DFT results

Task: estimate the DFT-PBE result for the CsBiF6 (11-20) surface [R-3] (4.0 Å film).
Answer: conduction band minimum below the vacuum level 6.14 eV

Task: estimate the DFT (LDA) result for the wurtzite InAs (11-20) surface (6.4 Å film).
Answer: conduction band minimum below the vacuum level 4.35 eV
Measurements on InAs (F-43m) find an electron affinity of 4.9 eV.

Q: What does rev-vdW-DF2 give for a 2D sheet of ordered In0.5Ga0.5S [R3m] (1 layer) (remark: doubtful)?
A: The conduction band minimum below the vacuum level is 4.62 eV.

Task: estimate the DFT-r2SCAN result for the KMgBi (100) surface [P4/nmm] (7.3 Å film).
Answer: conduction band minimum below the vacuum level 2.97 eV

Q: What does DFT-r2SCAN give for the Al2CO (11-20) surface [P-6m2] (8.6 Å film)?
A: The conduction band minimum below the vacuum level is 2.52 eV.

Task: estimate the DFT-PBE result for the LiScTe4 (001) surface [P2_1/c] (3.5 Å film).
Answer: conduction band minimum below the vacuum level 4.56 eV

Task: estimate the DFT-PBE result for a 2D sheet of BiSc3Se2Te4 (remark: doubtful).
Answer: conduction band minimum below the vacuum level 4.97 eV

Q: What does DFT-PBE give for the (100) surface of GeSi4 [C2/m] (11.3 Å film, hydrogen-capped)?
A: The conduction band minimum below the vacuum level is 3.65 eV.